According to MACE-MPA-0 (machine-learned potential), monoclinic ordered PbS₀.₅Se₀.₅ (space group C2/m, #12) has an average volume per atom of 29 Å³/atom. According to PBEsol, cubic Au₂Sb (space group Fm3̄m, #225) has an average volume per atom of 22 Å³/atom. According to optB88-vdW, cubic IrRhZnAl (space group F4̄3m, #216) ((110) biaxial strain, ε = -1.6%) has an average volume per atom of 13 Å³/atom. According to AM05, L21 TiCu₂Al has an average volume per atom of 13 Å³/atom. In experiments on TiCu2Al (Fm-3m), the volume is 13.66 Å³/atom (diffraction). At the PBEsol level, tetragonal RuIn₃ (space group P4₂/mnm, #136) shows an average volume per atom of 22 Å³/atom. According to PET-OMat-S (machine-learned potential), tetragonal Ga₄N₂PAs (space group I4̄2m, #121) has an average volume per atom of 17 Å³/atom. At the PBE0 level, orthorhombic Zn₂GaNO₂ (space group Cmc2₁, #36) shows an average volume per atom of 12 Å³/atom. At the r2SCAN level, cubic Ca₄Sc₆O₁₃ (space group I4̄3m, #217) shows an average volume per atom of 18 Å³/atom. At the r2SCAN level, orthorhombic HfNbPd₄ (space group Pmmm, #47) shows an average volume per atom of 16 Å³/atom. According to r2SCAN-L, trigonal PtSi₄C₄Sn (space group P3m1, #156) has an average volume per atom of 13 Å³/atom. According to PBEsol, ZnO (space group P63mc) (+1% biaxial strain in the (11-20) plane) has an average volume per atom of 12 Å³/atom. At the PBEsol level, rhombohedral MnZnSe₂ (space group R3̄m, #166) (remark: not the ground state) shows an average volume per atom of 19 Å³/atom. According to r2SCAN, BaIr (space group R-3m) (at 8 GPa) has an average volume per atom of 25 Å³/atom. At the vdW-DF-cx level, tetragonal HfCdZn (space group P4/nmm, #129) shows an average volume per atom of 18 Å³/atom. At the PBEsol level, ZnIn2SiO6 (space group R-3) shows an average volume per atom of 10 Å³/atom. According to PET-OMat-S (machine-learned potential), rhombohedral WAu₄ (space group R3̄m, #166) has an average volume per atom of 17 Å³/atom.